Formula  Symmetry  System  Functional  Cell volume per atom [Å³/atom]  experimental value
trigonal MoAlN$_{2}$  P3m1, trigonal  -  PET-OMAD-S (machine-learned potential)  11.0  -
monoclinic ZnAl  Cm, monoclinic  (001)-plane biaxial strain: +1%  MACE-MPA-0 (machine-learned potential)  16.0  -
monoclinic In$_{2}$O$_{3}$  C2/m, monoclinic  -  SevenNet-l3i5 (machine-learned potential)  13.8  In2O3 (R-3c): volume 12.61 Å³/atom (diffraction)
Ta6AsP5  P-62m  +2% uniaxial strain along [0001]  PBEsol  15.7  -